rhombohedral lanthanum iron oxide
functional: r2SCAN+U+rVV10
net magnetic moment μ: 0.00 μB per atom
experiment: LaFeO3 (orthorhombic perovskite, Pnma): saturation moment per atom = 0.0088 μB (single crystal, in a saturating field, weak ferromagnetic moment of canted antiferromagnet)

CuCdF₄ in I4/mcm
functional: r2SCAN meta-GGA
mass per unit volume: 5.73 g/cm3
signed distance to the hull of all other phases (positive above): -11 meV/atom
E_coh per atom: 3.59 eV/atom

Ti6PdSb2 in P-62m
functional: DFT (PBEsol)
ΔEf: -0.47 eV/atom

PdSn₄ in Ccce, compare: mixture
functional: PBEsol against the same mixture
energy above the competing phase assemblage at the GGA-PBEsol level: -28 meV/atom

ScIr₃B₂ in P6/mmm
functional: DFT (PBE)
calculated energy band gap: 0.00 eV

YBeSi in I4̄m2
functional: r2SCAN meta-GGA
bulk modulus K: 97 GPa

ThCr2Si2-type SrCo₂P₂
functional: DFT (PBE)
mass per unit volume: 5.34 g/cm3
signed distance to the hull of all other phases (positive above): -73 meV/atom
E_coh per atom: 4.57 eV/atom
density of states at the Fermi level: 0.62 per eV per atom

CaCoN in P4/mmm, transition: Néel
functional: r2SCAN linear response, mean field
mean-field Néel temperature T_N from linear-response theory: 1349 K

BaMgZnP₂ in P3̄m1
functional: r2SCAN meta-GGA
mass per unit volume: 4.07 g/cm3
signed distance to the hull of all other phases (positive above): 26 meV/atom
E_coh per atom: 3.36 eV/atom

LuAcO₃ in Pnma
functional: r2SCAN meta-GGA
net magnetic moment μ: 0.00 μB per atom

Tl2PtCl6 in Fm-3m
functional: HSE06 hybrid DFT
calculated min. direct gap: 2.76 eV

LuTiTaO₆ in Pna2₁, start: r²SCAN
functional: GW (G0W0 from r2SCAN)
calculated energy band gap: 5.70 eV

CaCu3S4 in P-3m1
functional: r2SCAN meta-GGA
highest magnetic moment on any atom: 0.11 μB
magnetization: 0.01 T
ferromagnetic stabilization energy relative to the lowest competing magnetic order: 3 meV per magnetic atom

Li2In2GeSe6 in Cc, gap: G0W0, wavelength: 589, thickness: 500
functional: r2SCAN+rVV10 with independent particles and G0W0's gap, at long wavelengths
index of refraction n(λ → ∞) at the independent-particle level: 2.36
independent-particle birefringence Δn in the long-wavelength limit: 0.054

HP3-silicon(IV) sulfide
functional: r2SCAN meta-GGA
volume: 22.4 Å³/atom
experiment: volume = 21.34 Å³/atom (diffraction)

Li₂MgGeS₄ in I4̄
functional: r2SCAN meta-GGA
net magnetic moment μ: 0.00 μB per atom

BeGeN₂ in Pna2₁
functional: HSE06 hybrid DFT
ΔEf: -0.69 eV/atom

Si₂(CN₂)N₂ in Pc, no spin
functional: r2SCAN meta-GGA
bulk modulus K: 85 GPa

KY₂Ti₂O₅S₂ in P4/mmm
functional: r2SCAN meta-GGA
volume: 17.0 Å³/atom
experiment: volume = 17.11 Å³/atom (diffraction)

CuGe in P6₃/mmc
functional: r2SCAN+rVV10
volume: 15.1 Å³/atom

La₂Fe₅Co₉Zn₃ in R3m
functional: r2SCAN meta-GGA
ΔEf: -0.04 eV/atom

Cu₂BeO₃ in Cmc2₁
functional: a test of r2SCAN's magnetic order (no splitting calculated)
mean AM spin splitting at the HSE06 level: 0.000 eV

Y₂Ni₂Sn in Immm
functional: r2SCAN meta-GGA
G-modulus: 33.8 GPa
elastic modulus (E): 91 GPa

Tl₄InAs₃ in P1, no spin
functional: r2SCAN+rVV10
volume: 28.1 Å³/atom